Calculated properties

ZrCoBi (space group F$\bar{4}$3m, #216) (-0.5% [001] uniaxial strain) was studied in GW (G0W0@PBEsol), where its computed min. direct gap equals 1.815 eV. SnSi$_{2}$C$_{3}$ (space group P3m1, #156) was studied in PBEsol, where its computed min. direct gap equals 1.541 eV. Within GW (G0W0@PBEsol), wurtzite ZnO (space group P63mc) is found to have a computed min. direct gap of 1.880 eV. In experiments on it, the band gap is 3.2 eV (300 K). α-Mg$_{3}$Bi$_{2}$ (space group P$\bar{3}$m1, #164) was studied in HSE06, where its computed min. direct gap equals 0.308 eV. Within HSE06@PBE, CdP$_{4}$ (space group P4$_{1}$2$_{1}$2, #92) is found to have a computed min. direct gap of 1.726 eV. As measured, CdP4 (monoclinic, P21/c) has a band gap of 1.0 eV. Within PBEsol, perovskite MgGeO$_{3}$ (+3% [001] uniaxial strain) is found to have a computed min. direct gap of 2.884 eV. In experiments on unstrained MgGeO3 (Pbca), the optical gap is 5.68 eV (polycrystal, 295 K, diffuse reflectance). InScO$_{3}$ (space group C2/m, #12) was studied in mBJ, where its computed min. direct gap equals 4.641 eV. Within PBEsol0, zinc blende ZnSe (space group F$\bar{4}$3m, #216) is found to have a computed min. direct gap of 2.707 eV. In experiments on it, the band gap is 2.7 eV (bulk). Within PBEsol, CdInAlO$_{4}$ (space group R3m, #160) (+2% [11$\bar{2}$0] uniaxial strain) is found to have a computed min. direct gap of 1.085 eV. Within PBE, Ba2SnTiO6 (space group P4/mmm) (+0.5% uniaxial strain along [100]) is found to have a computed min. direct gap of 1.544 eV. Within HSE06@PBE, LiAgTaNbO$_{6}$ (space group C2, #5) is found to have a computed min. direct gap of 4.670 eV. Within HSE06@PBE, a sheet of ZrPtS2Se2 is found to have a computed min. direct gap of 1.604 eV. cubic CeO$_{2}$ (uniaxial ε_[110] = +2%, ε$_{⊥}$ = 0) was studied in HSE06, where its computed min. direct gap equals 3.521 eV. Measurements on unstrained CeO2 (fluorite, Fm-3m) find a smallest direct gap of 3.37 eV (powder, diffuse reflectance). Within HSEsol, alpha-cristobalite SiO2 (space group P41212) is found to have a computed min. direct gap of 7.289 eV. In the lab, SiO2 (P42/mnm) shows an optical gap of 8.75 eV (single crystal, 290 K, optical absorption threshold). CdCl$_{2}$ (space group R$\bar{3}$m, #166) ((0001) biaxial strain, ε = +2%) was studied in PBE+D3, where its computed min. direct gap equals 3.345 eV. Measurements on unstrained CdCl2 (R-3m) find a band gap of 6.4 eV (single crystal, near-normal-incidence reflectance). A 2D form of SnGeSe$_{2}$ (+4.8% equibiaxial in-plane strain) was studied in LAK, where its computed min. direct gap equals 1.778 eV. Mg$_{3}$ZnO$_{4}$ (space group P3m1, #156) ((11$\bar{2}$0) biaxial strain, ε = -3%) was studied in mBJ, where its computed min. direct gap equals 3.970 eV. Within HSE03, a 2D form of WTeSe (+0.75% equibiaxial in-plane strain) is found to have a computed min. direct gap of 1.700 eV. Within HSE06@PBE, a 2D form of In$_{5}$GaS$_{6}$ is found to have a computed min. direct gap of 2.660 eV. Within revPBE, LaOF (space group P4/nmm, #129) is found to have a computed min. direct gap of 2.417 eV. Within PBE0@PBE, Pb2ZrSnO6 (space group P4/mmm) is found to have a computed min. direct gap of 4.258 eV. MgCd2ZnO4 (space group Pm) (+1.6% biaxial strain in the (100) plane) was studied in PBEsol, where its computed min. direct gap equals 0.540 eV. Within WC, matlockite-type BaFBr (space group P4/nmm) is found to have a computed min. direct gap of 4.680 eV. Measurements on BaFBr (P4/nmm) find an optical gap of 7.6 eV (excitation spectrum threshold). Within HSE06, Sc3AlO6 (space group R3) (on the lattice of In3AlO6) is found to have a computed min. direct gap of 6.002 eV. Within HSE06@PBE, α-GaPO$_{4}$ (space group P3$_{1}$21, #152) ((0001) plane strained biaxially by +1.5%, remaining dimensions unchanged) is found to have a computed min. direct gap of 6.366 eV. In experiments on unstrained GaPO4 (P3121), the band gap is 7.1 eV. Cd4SbB3O10 (space group Cm) (-2% biaxial strain in the (010) plane) was studied in HSE06@PBE, where its computed min. direct gap equals 4.065 eV. RbI (space group Fm$\bar{3}$m, #225) (lattice fixed to that of KI) was studied in GW (G0W0@LDA), where its computed min. direct gap equals 6.083 eV. Measurements on unstrained RbI (rocksalt, Fm-3m) find a band gap of 6.1 eV. SiGe (space group P6$_{3}$mc, #186) was studied in HSE06@PBE, where its computed min. direct gap equals 1.381 eV. Within LAK, ZnCdSn$_{2}$O$_{6}$ (space group R3, #146) is found to have a computed min. direct gap of 2.031 eV. Within HSE06@PBE, SiGe3O8 (space group Immm) (+1.5% biaxial strain in the (001) plane) is found to have a computed min. direct gap of 3.752 eV. HfTi$_{3}$O$_{8}$ (space group C2/m, #12) was studied in PBE, where its computed min. direct gap equals 1.948 eV. A sheet of PbSe was studied in rSCAN, where its computed min. direct gap equals 1.647 eV.